Compound  Symmetry  System  expt.  Functional  Result
GeSi8C3  Cm  neutral Si vacancy (site 4 of 8), 36-atom cell, from the pure elements  -  PBE  formation energy 0.12 eV
hexagonal LaH$_{2}$F(11$\bar{2}$0) surface  #191  4.1 Å slab  -  PBE+D3(BJ)  ionization energy 4.85 eV
tetragonal SiO$_{2}$  #82  -  SiO2 (P42/mnm): optical gap = 8.75 eV (single crystal, 290 K, optical absorption threshold)  PBE+D3(BJ)  computed smallest direct gap 5.638 eV
rutile TiO2  P42/mnm  (100) surface, 4.6 Å film  TiO2 (rutile, P42/mnm): electron affinity = 3.9 eV (approximate)  optB86b-vdW  electron affinity 4.90 eV